When BeCN2 (I-4m2) (at 10 GPa) is calculated with r2SCAN, the volume is 8.8 Å³/atom.
When Au2BrI (P-421m) (-1% uniaxial strain along [110]) is calculated with r²SCAN+D3(BJ), the volume is 29.8 Å³/atom.
We ran PBEsol on wurtsalt ZnZrN2 and found that its volume is 12.1 Å³/atom.
We ran SevenNet-0 (machine-learned potential) on calcium orthostannate (Ca2SnO4) (Pbam) and found that its volume is 13.5 Å³/atom. When it is measured, the volume is 13.02 Å³/atom (diffraction).
We ran BEEF-vdW on Na2Mg2SbAs (P4/nmm) (2 + 2 superlattice) and found that its volume is 25.7 Å³/atom.
When zinc orthovanadate (Zn3V2O8) (P-1) is calculated with Hartree-Fock, the volume is 12.9 Å³/atom.
We ran r2SCAN on TaZrCrRu (P4mm) and found that its volume is 16.2 Å³/atom.
When CsHSe (P21/m) is calculated with r2SCAN, the volume is 34.3 Å³/atom.
We ran HISS+SOC on Ta2Ru2PtCo3 (C2/m) and found that its volume is 13.4 Å³/atom.
We ran r2SCAN on MgS (P63mc) and found that its volume is 22.7 Å³/atom. Experiment gives MgS (Fm-3m) a volume of 17.61 Å³/atom (diffraction).
We ran r²SCAN+SOC on K2TlCl3 (Immm) and found that its volume is 31.8 Å³/atom.
When Au3Sn2Pb (R32) is calculated with HSE12, the volume is 23.7 Å³/atom.
We ran MS0 on CeNiO3 (R-3c) and found that its volume is 11.0 Å³/atom.
When InGa3PSb3 (P3m1) (+2% uniaxial strain along [0001]) is calculated with HSE12+SOC, the volume is 28.3 Å³/atom.
When MgSc4Zr (P4/mmm) is calculated with MACE-MPA-0 (machine-learned potential), the volume is 24.0 Å³/atom.
We ran PET-OMAD-S (machine-learned potential) on CsIrS2 (P63/mmc) and found that its volume is 21.5 Å³/atom.